Computed values

| formula | symmetry | case | experiment | method | remark | result |
|---|---|---|---|---|---|---|
| Ba5Au2O8 | I4/mmm, no. 139 | absolute temperature 300 K | - | r2SCAN | - | frequency below which phonons contribute 50% of κ_L in 100 nm grains 66 cm^-1; frequency below which phonons contribute 90% of κ_L in 100 nm grains 348 cm^-1 |
| ordered ZnSe0.8S0.2 | P3m1, no. 156 | - | - | r2SCAN with spin–orbit coupling | - | n_i(900 K) 2.6e+14 per cm³ |
| LiMnVO4 | Cmcm | - | volume 11.45 Å³/atom (297 K, diffraction) | r2SCAN+U | - | mean atomic volume 11.3 Å³/atom |
| SrRuN3 | P2/m, no. 10 | absolute temperature 600 K | - | r2SCAN | metallic, and in good metals electrons carry most of the heat; the lattice part leaves out scattering by electrons, so may be too high | grain-interior phonon thermal conductivity parallel to a at 100 nm grain size 1.9 W/(m·K); lattice thermal conductivity κ_L of an individual 100 nm crystallite along the b axis 0.92 W/(m·K); κ_L ∥ c (within one 100 nm grain) 1.8 W/(m·K) |
| Mg2SnGeP4 | I-4, no. 82 | - | - | r2SCAN | - | high-frequency dielectric constant 8.27; ionic dielectric constant 2.42; refractive index 2.88; birefringence δ 0.108; R (below E_g) 0.234; electronic polarizability 31.8 Å³ per formula unit |
| Mg2V3O8 | C2/m, no. 12 | - | - | r2SCAN+U | without LO-TO splitting | ω_max(Γ) 711 cm^-1 |
| Ho2Cu(SO4)2(TeO3)2 | P-1, no. 2 | - | - | r2SCAN and HSE06 | - | largest ω_LO among the polar modes 1252 cm^-1 |
| Ce2AuP2O | P-1, no. 2 | - | - | r2SCAN | - | P–P nearest-neighbor distance 2.21 Å; nearest-neighbour bond length d(Ce–O) 2.38 Å; nearest-neighbour bond length d(Au–P) 2.40 Å |